Calculated properties

| crystal | symmetry | case | method | remark | result | observed |
|---|---|---|---|---|---|---|
| CsKRb2Mg4As4 | I4mm | - | PBEsol | doubtful | mean electronic relative permittivity 7.091; long-wavelength refractive index (mean over directions) 2.663 | - |
| RbBiCl<sub>3</sub>F | Cm, No. 8 | - | PBEsol | - | elastic Debye temperature 168.9 K | - |
| Cu<sub>2</sub>HgSiSe<sub>4</sub> | I-42m, No. 121 | -1.5% biaxial strain in the (001) plane | r2SCAN | without LO-TO splitting | highest zone-center phonon frequency 412 cm⁻¹ | - |
| MoP (molybdenum phosphide) | P-6m2, No. 187 | +2% biaxial strain in the (11-20) plane | r2SCAN | without LO-TO splitting | highest zone-center phonon frequency 393 cm⁻¹ | unstrained MoP (P-6m2): highest zone-centre phonon 409 cm⁻¹ (single crystal, Raman at room temperature) |
| La<sub>2</sub>Ag<sub>3</sub>Zn intermetallic | Cm, No. 8 | - | r2SCAN | - | lattice constant a 10.91 Å; lattice constant b 4.775 Å; lattice constant c 7.335 Å; density 7.763 g/cm³; mean distance to the nearest neighbour 2.891 Å; β of the conventional cell 131.7 ° | - |
| MgRhCu<sub>2</sub> intermetallic | P4/mmm, No. 123 | - | LDA | without LO-TO splitting | highest zone-center phonon frequency 354 cm⁻¹ | - |
| TaCuAl intermetallic | P4/nmm, No. 129 | - | optB86b-vdW | - | formation energy 0.0 eV per atom | - |
| RbBiO<sub>2</sub> (rubidium bismuth oxide) | C2/c, No. 15 | - | r2SCAN | - | formation energy -1.5 eV per atom | - |
| SrIr<sub>2</sub>Zn intermetallic | R-3m, No. 166 | - | PBEsol | - | resistivity times mean free path, ρλ (in the basal plane) 15.24 10⁻¹⁶ Ω m²; Poisson's ratio (Hill average) 0.331 | - |
| Cs<sub>2</sub>InGaSe<sub>4</sub> (cesium indium gallium selenide) | C2, No. 5 | - | LDA | - | volume 33 Å³ per atom | - |
| AgCu<sub>2</sub>Al intermetallic | I-4m2, No. 119 | - | PET-OMat-S (machine-learned potential) | - | lowest optical phonon at the zone centre (negative if imaginary) 87.99 cm⁻¹ | - |
| Ti2Cr | Cmcm | -0.5% biaxial strain in the (001) plane | r2SCAN | - | volume 15 Å³ per atom | - |
| Ta<sub>2</sub>Ti<sub>2</sub>CN<sub>3</sub> | P3m1, No. 156 | - | HSE06 | - | calculated band gap 0.0 eV | - |
| ordered Mg<sub>0.75</sub>Zn<sub>0.25</sub>O | Pmm2, No. 25 | - | sX-LDA | - | calculated smallest direct gap 4.302 eV | - |
| RhPt | Pm-3m | - | rVV10 | without LO-TO splitting | highest zone-center phonon frequency 158 cm⁻¹ | - |
| ZrTiS<sub>4</sub>Br<sub>3</sub>Cl | P1, No. 1 | - | HISS+SOC | doubtful: it includes the strain energy of another functional's geometry | energy of mixing from Zr2S4Br3Cl and Ti2S4Br3Cl in the P1 structure 3.409 meV/atom | - |